DFT results

Ba2 Pd1 Zn1(0001) surface (R3m) by RPA, on RPBE's structures -> ΔE_H* (RPA) -0.50 eV
monoclinic ZrO2 by r²SCAN+U -> V/N 12 A^3/atom [measured: volume 11.73 Å³/atom (298 K, diffraction)]
In2 S2 Se1 (Cc) by DFT (r2SCAN) -> r2SCAN high-frequency relative permittivity 5.82
Al3 Ba3 N5 (P-1) by DFT (r2SCAN) -> r2SCAN high-frequency relative permittivity 5.68